Calculated properties

Compound, Symmetry, Case, Theory, Remark, Result, observed
TiOHCl, "Pmm2, no. 25", (001)-plane biaxial strain: +1.6%, r2SCAN meta-GGA, doubtful, strain-induced change in total energy 2.785 meV/atom; mean in-plane stress σ_∥ (positive = tensile) 2.393 GPa, -
RbH8GaN4, "P4/n, no. 85", -, DFT (PBEsol), -, density ρ 2.656 g/cm3; average nearest-neighbor distance 1.225 Å; unit-cell parameter a 7.258 Å; cell length c 5.206 Å; average nearest-neighbor distance at the 4-coordinate Ga site 1.913 Å, -
CeLaSb2Te2, P4mm, -, DFT (PBEsol), -, maximum site-projected spin moment 0.583 Bohr magnetons, -
CuO, "P4_2/mmc, no. 131", -, MACE-MPA-0 (machine-learned potential), without LO-TO splitting, top zone-centre optical mode 459 1/cm, "CuO (monoclinic tenorite, C2/c): highest zone-centre phonon 633.5 cm⁻¹ (powder, in situ Raman)"
H2InTiO4, Pm, on the lattice of H2InCrO4, DFT (PBE), -, magnetization M 0.1 μB/atom, -
BaO, "P4/nmm, no. 129", with the lattice vectors of PbO, HSE06 hybrid DFT, -, theoretical VBM–CBM gap 3.5 eV, "unstrained BaO (rocksalt, Fm-3m): band gap 4.0 eV"
Cu2PbO2, "C2/c, no. 15", "-2.25% biaxial strain parallel to (010), zero out-of-plane strain", HSE06 hybrid DFT, -, theoretical minimum vertical band gap 1.645 eV, "unstrained Cu2PbO2 (C2/c): band gap 1.7 eV (powder, optical measurement)"
Ga2InAsSb2, "I-4m2, no. 119", [001]–[110] shear strain: +3%, DFT (PBEsol), doubtful, strain-induced change in total energy 1.632 meV/atom, -